Within PET-OMAD-S (machine-learned potential), LaAlSi [P-6m2] is found to have a formation energy of -0.58 eV/atom.
A15 Mo3Al was studied in MACE-MPA-0 (machine-learned potential), where its formation energy equals -0.24 eV/atom.
Within r²SCAN, cubic BaCl2 is found to have a formation energy of -2.94 eV/atom. Measurements on BaCl2 (Pnma) find a formation enthalpy of -2.954 eV/atom (298 K).
Within LDA, LaI2 [Fm-3m] is found to have a formation energy of -1.58 eV/atom.
Within LAK, ordered Cs0.75K0.25Br [Pm-3m] (remark: doubtful: it includes the strain energy of another functional's geometry) is found to have a formation energy of -2.11 eV/atom.
Within AM05, AlNbC [R3m] (remark: doubtful: it includes the strain energy of another functional's geometry) is found to have a formation energy of -0.25 eV/atom.
CuAu-ordered Ga0.5Al0.5N was studied in PBEsol, where its formation energy equals -1.04 eV/atom.
Within LDA, LiAsH6 [R-3] is found to have a formation energy of 0.13 eV/atom.
Within PET-OMAD-S (machine-learned potential), Pt2Ga3 [P-3m1] is found to have a formation energy of -0.60 eV/atom.
CsCl-type YCu was studied in AM05, where its formation energy equals -0.17 eV/atom. In experiments on YCu (Pm-3m), the formation enthalpy is -39 kJ/mol.
SrPd2P2 [I4/mmm] was studied in MS2 (remark: doubtful: it includes the strain energy of another functional's geometry), where its formation energy equals -0.75 eV/atom.
CdSnSe2 [P-4m2] was studied in r²SCAN, where its formation energy equals -0.39 eV/atom.
Within PET-OMAD-S (machine-learned potential), ordered Cd0.5Mg0.5S0.5Se0.5 [P3m1] is found to have a formation energy of -0.94 eV/atom.
Within PBEsol, ZrHfCN [P4/mmm] is found to have a formation energy of -1.48 eV/atom.
Ni2TlS2 [I4/mmm] was studied in PBE, where its formation energy equals -0.34 eV/atom.
antifluorite K2Te was studied in LDA, where its formation energy equals -1.06 eV/atom.
TiSiO4 [I-4m2] was studied in r²SCAN, where its formation energy equals -3.13 eV/atom.
Within PBEsol, wurtzite ZnS (started as wurtzite) is found to have a formation energy of -0.81 eV/atom. As measured, ZnS (F-43m) has a formation enthalpy of -206.1 kJ/mol, or -1.068 eV/atom.
Within r²SCAN, Sc3YN [Pm-3m] is found to have a formation energy of -0.57 eV/atom.
Within vdW-DF, CaPd2As2 [I4/mmm] is found to have a formation energy of -0.67 eV/atom.
TiWRuCu [P4mm] was studied in r²SCAN, where its formation energy equals -0.11 eV/atom.
AlB2-type TiB2 was studied in LDA (remark: doubtful: it includes the strain energy of another functional's geometry), where its formation energy equals -1.18 eV/atom. In experiments on TiB2 (P6/mmm), the formation enthalpy is -314.9 kJ/mol (298 K, phase equilibria).
Within PET-OMat-S (machine-learned potential), C15 CaPt2 is found to have a formation energy of -0.95 eV/atom.
Within MACE-MPA-0 (machine-learned potential), SnSiO4 [I-4] is found to have a formation energy of -2.22 eV/atom.